| compound | space group | case | theory | remark | result | experiment |
|---|---|---|---|---|---|---|
| monoclinic Au₂Ag₅Zn₄ | C2/m, no. 12 | Ni substituting for Zn (Ni(Zn)) (next to 7 Ag, 2 Au and 3 Zn), 1 in every 12 substituted | DFT-PBEsol | - | D(E) averaged from about 0.4 eV below to about 0.4 eV above E_F 0.294 states/eV per atom | - |
| trigonal Cs₃F₂Cl | P3̄m1, no. 164 | (112̄0) surface, thickness t = 11.0 Å | DFT-HSE06 | - | avg. NN distance r_NN 2.991 angstrom; vertical distance between the film's topmost and bottommost nuclei 9.745 angstrom; closest atom–atom distance 2.861 angstrom | - |
| trigonal TlMnAsI₆ | P312, no. 149 | (112̄0) surface, thickness t = 7.3 Å | GAM | - | magnetic moment per atom 0.56 μ_B/atom | - |
| monoclinic MoGa₅ | C2/c, no. 15 | - | DFT-r2SCAN | - | D(E) averaged from about 0.4 eV below to about 0.4 eV above E_F 0.249 states/eV per atom | - |
| hexagonal Cu₆InGa | P6̄m2, no. 187 | Pd substituting for Cu (Pd(Cu)) (site 1 of 2), 1 in every 36 substituted | GAM | doubtful: it includes the strain energy of another functional's geometry | substitutional energy -0.77 eV | - |
| D019 Mn3Ga | P63/mmc | - | DFT-PBEsol | not the ground state | D(E) averaged from about 0.4 eV below to about 0.4 eV above E_F 1.365 states/eV per atom; spin polarization ratio near the Fermi energy 47.71 %; maximum atom-resolved spin moment 1.034 Bohr magnetons | ordered moment 2.4 μB (D0_19, for Mn) |
| Ni3Ge | I4/mmm | (100) surface, 9.0 Å film | DFT-HSE06 | - | D(E) averaged from about 0.2 eV below to about 0.2 eV above E_F 0.385 states/eV per atom | - |
| Zr4CSb2As | - | (11-20) film, about 7 Å thick, with Bi for the outermost Sb | DFT (LDA) | - | D(E) averaged from about 0.2 eV below to about 0.2 eV above E_F 0.629 states/eV per atom | - |
| rhombohedral NaCd₄As₃ | R3̄m, no. 166 | In substituting for Cd (In(Cd)) (4-fold site), 1 in every 16 substituted | DFT-r2SCAN | - | D(E) averaged from about 0.4 eV below to about 0.4 eV above E_F 0.106 states/eV per atom | - |
| monoclinic HgZn₂S₃ | P2₁, no. 4 | Li substituting for Hg (Li(Hg)), 1 in every 4 substituted | PET-OMAD-S+D3(BJ) (machine-learned potential) | - | substitutional energy -1.38 eV | - |
| tetragonal Sr₂SnO₄ | P4₂/ncm, no. 138 | Bi substituting for Sr (Bi(Sr)), 1 in every 8 substituted | DFT-HSE06 | - | computed largest eigenvalue gap in the neighborhood of the Fermi level 3.462 eV; computed energy gap between occupied and unoccupied states 0.000 eV | undoped Sr2SnO4 (Cmce): optical gap 4.6 eV (roughly, at an unstated temperature, by optical absorption) |
| orthorhombic Co₂Ru₄Ge₂Si | Amm2, no. 38 | - | optPBE-vdW | doubtful: the cell and its end members may not have kept one structure | ΔH_mix relative to Ru₆Ge₂Si (P6̄2m) and Co₆Ge₂Si (P6̄2m) -6.385 meV per atom | - |
| monoclinic Rb₂Cu₂HfTe₄ | C2/m, no. 12 | (010) surface, thickness t = 8.3 Å | DFT-PBEsol | - | EA 2.84 eV | - |
| orthorhombic Pb₄SSe₂Te | Cmmm, no. 65 | As substituting for Se (As(Se)), 1 in every 8 substituted | DFT-r2SCAN | - | computed largest eigenvalue gap in the neighborhood of the Fermi level 0.495 eV; computed energy gap between occupied and unoccupied states 0.000 eV | - |
| tetragonal Hf₈Sn | I4/mmm, no. 139 | - | PET-OMat-S (machine-learned potential) | - | K_0 102 GPa | - |
| monoclinic Pt₅Ni₃Cu₈ | C2/m, no. 12 | Pd substituting for Pt (Pd(Pt)) (site 1 of 3), 1 in every 15 substituted | r²SCAN+SOC | doubtful: it includes the strain energy of another functional's geometry | substitutional energy 0.23 eV | - |
| tetragonal Cs₃PdH₅ | P4/mbm, no. 127 | neutral Pd vacancy defect (Vac(Pd)), simulation box of 36 atoms | DFT-PBEsol | doubtful | net μ_spin per cell 0.108 Bohr magnetons; maximum atom-resolved spin moment 0.004 Bohr magnetons | - |
| Mo₂SSe₂Te | - | Br substituting for S (Br(S)) in a sheet, with 25% bromine | mTASK | - | net μ_spin per cell 1 Bohr magnetons; maximum atom-resolved spin moment 0.831 Bohr magnetons | - |
| Ag2Cr2TiSe6 | P-31m | (10-10) surface, 10.8 Å film | DFT-r2SCAN | - | surface energy σ 0.59 J m⁻² | - |
| cubic YbB₆ | Pm3̄m, no. 221 | (110) surface, thickness t = 11.6 Å | DFT-r2SCAN | - | electron work function 5.24 eV | YbB6 (Pm-3m): work function 3.13 eV (thermionic) |
| monoclinic AlICl₆ | P2₁, no. 4 | Te substituting for I (Te(I)), 1 in every 6 substituted | DFT-r2SCAN | doubtful: it includes the strain energy of another functional's geometry | substitutional energy -1.00 eV | - |
| Mg2Th | Fd-3m | - | HSEsol | - | D(E) averaged from about 0.4 eV below to about 0.4 eV above E_F 0.830 states/eV per atom | - |
| tetragonal MgMo₂Si₂ | P4/mbm, no. 127 | (100) surface, thickness t = 13.2 Å | rev-vdW-DF2 | doubtful: it includes the strain energy of another functional's geometry | surface energy σ 2.45 J m⁻² | - |
| monoclinic YO₂ | C2/m, no. 12 | (010) surface, thickness t = 7.4 Å | DFT-HSE06 | - | computed band gap 3.91 eV | - |
| In6Ga2As5Sb3 | Cm | Sn substituting for Sb (site 2 of 3), 1 in 6 | DFT-HSE06 | - | computed energy gap between occupied and unoccupied states 0.000 eV | - |
| SnTiNb₂S₈ | - | freestanding sheet | DFT-r2SCAN | - | electron work function 5.89 eV | - |
| trigonal Hf₆FeTe₂ | P31m, no. 157 | P substituting for Te (P(Te)), 1 in every 6 substituted | DFT-r2SCAN | - | D(E) averaged from about 0.4 eV below to about 0.4 eV above E_F 0.632 states/eV per atom | - |
| ZrTaAlC | P63mc | (10-10) surface, 5.5 Å film | DFT-HSE06 | - | electron work function 4.28 eV | - |
| monoclinic ZnHgIn₈Sb₈Se₂ | Cm, no. 8 | - | PET-OMat-S+D3(BJ) (machine-learned potential) | - | cell volume per atom 33.4 Å^3/atom | - |
| Mg3Au2In | P4/mmm | - | DFT (LDA) | without LO-TO splitting | highest optical phonon frequency at Γ 282 cm^-1 | - |
| hexagonal Ru₄Pt | P6₃/mmc, no. 194 | (101̄0) surface, thickness t = 4.7 Å | DFT-HSE06 | doubtful: it includes the strain energy of another functional's geometry | surface energy σ 2.68 J m⁻² | - |
| tetragonal Mn₂Fe₃Ni₃ | P4mm, no. 99 | neutral Mn vacancy defect (Vac(Mn)) (next to 4 Fe and 8 Ni), simulation box of 32 atoms | r²SCAN+rVV10 | - | D(E) averaged from about 0.4 eV below to about 0.4 eV above E_F 0.717 states/eV per atom; spin polarization ratio near the Fermi energy -54.26 %; net μ_spin per cell 67.51 Bohr magnetons; maximum atom-resolved spin moment 3.659 Bohr magnetons | - |